First-principles data

PET-OMAD-S (machine-learned potential) run on LiBeP in R-3m finished: formation energy = -0.5 eV per atom
PBEsol run on La-Ce-Ir-Ga compound LaCeIr2Ga6 in #38 finished: volume = 19 Å³ per atom
MACE-MPA-0 (machine-learned potential) run on magnesium copper nitride (MgCuN) in #131 finished: formation energy = -0.3 eV per atom
PBEsol run on Sc-Zr-Zn compound ScZr2Zn in #119 finished: resistivity times mean free path, ρλ (in the basal plane) = 12.33 10⁻¹⁶ Ω m², resistivity times mean free path, ρλ (along c) = 14.09 10⁻¹⁶ Ω m²
MACE-MPA-0 (machine-learned potential) run on niobium gold carbide (Nb2AuC) in #166 finished: bulk modulus = 134 GPa
PET-OMat-S+D3(BJ) (machine-learned potential) run on zinc-blende gallium(III) arsenide in #216, +3.6% axial strain along [111] at fixed cross-section (remark: without LO-TO splitting) finished: highest zone-center phonon frequency = 255 cm⁻¹ [experiment: unstrained GaAs (F-43m): highest zone-centre phonon = 268.2 cm⁻¹ (far-infrared ellipsometry)]
r²SCAN+SOC run on L12 Pt3Ni in #221 (remark: doubtful) finished: net magnetic moment = 0.4 μB per atom
PBEsol run on SrTa2Si2C in P4/mmm finished: resistivity times mean free path, ρλ (in the basal plane) = 22.16 10⁻¹⁶ Ω m², resistivity times mean free path, ρλ (along c) = 54.05 10⁻¹⁶ Ω m², Poisson's ratio (Hill average) = 0.252, longitudinal speed of sound in a polycrystal = 5.638 km/s, transverse speed of sound in a polycrystal = 3.248 km/s, elastic Debye temperature = 413.8 K
BEEF-vdW run on ScSbSeTe2 in C2/m finished: volume = 32 Å³ per atom
MACE-MPA-0 (machine-learned potential) run on YPdAl5 in P4/mmm (remark: without LO-TO splitting) finished: highest zone-center phonon frequency = 327 cm⁻¹
PET-MAD-S 1.6+D3(BJ) (machine-learned potential) run on palladium lead fluoride (PdPbF6) in #148, -1% biaxial strain parallel to (0001) finished: energy relative to the unstrained cell = 0.427 meV/atom, mean in-plane stress, positive in tension = -0.472 GPa
EAM (force field) run on Mo-W compound Mo4W5 in #164 (remark: without LO-TO splitting) finished: highest zone-center phonon frequency = 257 cm⁻¹
r²SCAN+SOC run on SrPbP in P4/nmm, at 4.5 GPa finished: density of states within about 0.2 eV of the Fermi level = 0.260 states/eV per atom
HSE06 run on La-Sc-Pt compound LaScPt2 in #38 finished: density of states within about 0.2 eV of the Fermi level = 0.496 states/eV per atom, mean Fermi velocity = 4.736 10⁵ m/s, shear modulus (Hill average) = 32.35 GPa, Young's modulus (Hill average) = 87.76 GPa, Poisson's ratio (Hill average) = 0.356, longitudinal speed of sound in a polycrystal = 3.656 km/s
PBEsol run on Ta2VC2Si in #107 finished: resistivity times mean free path, ρλ (in the basal plane) = 15.81 10⁻¹⁶ Ω m², resistivity times mean free path, ρλ (along c) = 118.5 10⁻¹⁶ Ω m², Poisson's ratio (Hill average) = 0.284, longitudinal speed of sound in a polycrystal = 5.925 km/s, transverse speed of sound in a polycrystal = 3.253 km/s, elastic Debye temperature = 461.9 K
WC run on lanthanum rhodium germanide (La2Rh3Ge) in #166, -3% biaxial strain parallel to (0001) finished: density of states within about 0.2 eV of the Fermi level = 0.571 states/eV per atom